ScHfRuNi (F-43m); HISS+SOC; density of states within about 0.2 eV of the Fermi energy: 0.553 states/eV per atom; Fermi velocity averaged over the Fermi surface: 5.314 10⁵ m/s
Cs2RbAsF6 (Fm-3m, #225), +1.6% [110] uniaxial strain; HSE; lowest ω_opt(Γ) (< 0 if imaginary): -80.76 1/cm
TaRuNiCu (Pmmm, #47), (001) in-plane biaxial strain of -2.4%, no out-of-plane cell relaxation; HISS; density of states within about 0.2 eV of the Fermi energy: 0.105 states/eV per atom; E_strained − E_unstrained: 31.23 meV/atom; average in-plane stress (σxx + σyy)/2 (tensile > 0): -17.02 GPa
CuSnO2 (P63/mmc, #194); GGA-PBEsol; density of states within about 0.2 eV of the Fermi energy: 0.459 states/eV per atom; spin polarization near the Fermi level: -49.65 %; polycrystalline shear modulus in the Voigt-Reuss-Hill approximation: 41.09 GPa; Young's modulus (Voigt–Reuss–Hill average): 112.3 GPa; C11: 172.1 GPa; C12: 114.7 GPa
Ga7N5As2 (R3m, #160); PET-MAD-S 1.6 (machine-learned potential); polycrystalline shear modulus in the Voigt-Reuss-Hill approximation: 40.82 GPa; Young's modulus (Voigt–Reuss–Hill average): 106.2 GPa; C11: 194.9 GPa; C12: 86.49 GPa; C13: 33.43 GPa; C33: 133.7 GPa
Ag3Zn (I4/mmm, #139); GGA-PBEsol; lowest ω_opt(Γ) (< 0 if imaginary): 95.57 1/cm
ordered Sn0.25Si0.25Ge0.5 (Pmm2, #25), -2.4% [100] uniaxial strain; HSE; V/N: 24.5 A^3/atom
TiIrCoIn (F-43m, #216); HSE; E_f: -0.65 eV per atom
ZnY2 (P4/mmm); PET-MAD-S 1.6 (machine-learned potential); bulk modulus B0: 50 GPa
ScPd5Sb (P4/mmm, #123), lattice parameters set to ScPd5As values; mBEEF; density of states within about 0.2 eV of the Fermi energy: 0.159 states/eV per atom
Rb2CaThO4 (P2/m, #10), (010)-plane biaxial strain: +2.4%; MS1; E_strained − E_unstrained: 8.404 meV/atom; average in-plane stress (σxx + σyy)/2 (tensile > 0): 3.012 GPa
BaScPt2Zn (I-4m2, #119); BEEF-vdW; V/N: 23.2 A^3/atom
ScGeSb (P4/nmm, #129); r²SCAN (remark: doubtful); bare c-axis plasma frequency ωp,c: 3.225 eV
TiNbC2 (P-6m2, #187); r²SCAN; lowest ω_opt(Γ) (< 0 if imaginary): 281.5 1/cm; 300 K lattice-scattering resistivity in the basal plane: 34.46 micro-ohm cm; c-axis ρe-ph at 300 K: 7.985 micro-ohm cm; electron-phonon mass enhancement parameter λ: 0.470; electronic mean free path at T = 300 K: 8.684 nm
SnSiO4 (I-4), -2.4% uniaxial strain along [100]; HSE; cell parameter along the c axis: 7.929 Å; density ρ: 3.229 g/cc; nearest-neighbor distance averaged over all atoms: 1.671 Å; minimum distance from O to its nearest neighbors: 1.620 Å; distance from O to its farthest first-shell neighbor: 1.622 Å; average transverse strain: 0.189 %
ordered In0.25Ga0.75N (Pm, #6); revPBE0; computed band gap: 2.95 eV; vs lab value: In0.25Ga0.75N (alloy, P63mc): band gap = 2.55 eV (film, 105 nm, 295 K, optical transmission)
TiMoReS6 (Cm, #8); r2SCAN+D3(BJ); density of states within about 0.2 eV of the Fermi energy: 0.172 states/eV per atom
Ge5SSe4 (I4/mmm); r²SCAN; computed band gap: 0.00 eV
PdCu4Bi (F-43m, #216), lattice parameters set to PdCu4Sb values; r²SCAN; nearest-neighbor distance averaged over all atoms: 2.574 Å; mean bond length between the Bi site and its 16 nearest neighbours: 2.901 Å
Rh6ZnGaSn4 (P6/mmm, #191); HSE; computed band gap: 0.00 eV
MgZnHg4S5Se (Cm); PET-OMAD-S (machine-learned potential); polycrystalline shear modulus in the Voigt-Reuss-Hill approximation: 16.76 GPa; Young's modulus (Voigt–Reuss–Hill average): 45.86 GPa; highest phonon frequency at q = 0 for the cell used in the calculation: 347.2 1/cm; MgZn5S5Se–MgHg5S5Se mixing energy (Cm endmembers as reference): 2.708 meV/atom; ν_VRH: 0.368; longitudinal wave velocity of the polycrystalline aggregate: 3.521 km/s
Hf4ZrS9Te (P3m1), -1.5% uniaxial strain along [11-20]; r2SCAN+D3(BJ); V/N: 23.0 A^3/atom
ordered Ta0.5Nb2.5Si2 (P4/m, #83); PET-OMat-S (machine-learned potential); polycrystalline shear modulus in the Voigt-Reuss-Hill approximation: 101.5 GPa; Young's modulus (Voigt–Reuss–Hill average): 258.8 GPa; highest phonon frequency at q = 0 for the cell used in the calculation: 443.6 1/cm; Nb3Si2–Ta3Si2 mixing energy (P4/mbm endmembers as reference): -11.11 meV/atom; ν_VRH: 0.275; longitudinal wave velocity of the polycrystalline aggregate: 6.460 km/s
Na2MgZrS4 (P2/m, #10), lattice parameters set to Na2MgZrSe4 values; HSE; computed lowest direct band-gap energy E_dir: 2.286 eV
InAl2GaAs2Sb2 (Pm), -0.75% biaxial strain in the (010) plane; PET-OMAD-S (machine-learned potential) (remark: without LO-TO splitting); ω_max(Γ): 350 1/cm
AuPSe2 (Pm); rVV10; V/N: 25.6 A^3/atom
Mg6GeO8 (Fm-3m, #225), (001)-plane biaxial strain: -4.5%; r²SCAN; E_strained − E_unstrained: 46.74 meV/atom; average in-plane stress (σxx + σyy)/2 (tensile > 0): -18.40 GPa
ordered ZrS1.25Se0.75 (Pm, #6); r2SCAN+D3(BJ); density ρ: 4.414 g/cc; nearest-neighbor distance averaged over all atoms: 2.588 Å; lattice constant a: 6.428 Å; unit-cell edge length b: 3.714 Å; cell parameter along the c axis: 12.01 Å; β angle of the conventional unit cell: 90.30 deg
Cu2InAlSe4 (I-4, #82), (001)-plane biaxial strain: +1.5%; LDA; computed band gap: 0.27 eV
Ba4ZnCuO6 (C2/m); GGA-PBEsol (remark: without LO-TO splitting); ω_max(Γ): 520 1/cm
CdAl4P4Se (R3m, #160); GGA-PBEsol; electron band mass: 0.35 mₑ
NiCuAl (Cmcm, #63), (010)-plane biaxial strain: +1.2%; GGA-PBEsol; V/N: 11.8 A^3/atom